At the PET-OMAD-S (machine-learned potential) level, rock-salt BaS (Fm-3m) shows a shear modulus (VRH average) of 23.84 GPa, a polycrystalline Young's modulus (Hill) of 60.74 GPa, a stiffness matrix element C11 of 100.2 GPa, a stiffness matrix element C12 of 17.11 GPa, a stiffness matrix element C44 of 16.15 GPa and a highest Gamma-point phonon wavenumber of the calculated cell of 169.5 cm-1.
According to GGA-PBEsol, Li8Se3O (Pm-3m) has a shear modulus (VRH average) of 8.30 GPa, a polycrystalline Young's modulus (Hill) of 23.33 GPa and a highest Gamma-point phonon wavenumber of the calculated cell of 540.1 cm-1.
According to PET-OMAD-S (machine-learned potential), TaNbC2 (P4/mmm) has a shear modulus (VRH average) of 142.2 GPa, a polycrystalline Young's modulus (Hill) of 366.7 GPa, a highest Gamma-point phonon wavenumber of the calculated cell of 607.7 cm-1, an E_mix (ref. TaC and NbC, both Fm-3m) of -4.204 meV atom⁻¹, a Poisson's ratio (Voigt–Reuss–Hill average) of 0.289 and a polycrystalline longitudinal sound velocity of 6.527 km/s.
According to PET-OMAD-S (machine-learned potential), Ga2Se3 (R-3c) has a shear modulus (VRH average) of 16.18 GPa, a polycrystalline Young's modulus (Hill) of 45.16 GPa, a stiffness matrix element C11 of 110.5 GPa, a stiffness matrix element C12 of 68.52 GPa, a stiffness matrix element C13 of 44.73 GPa and a stiffness matrix element C33 of 113.5 GPa. As measured, Ga2Se3 (F-43m) has a Young's modulus of 60.5 GPa (Berkovich nanoindentation).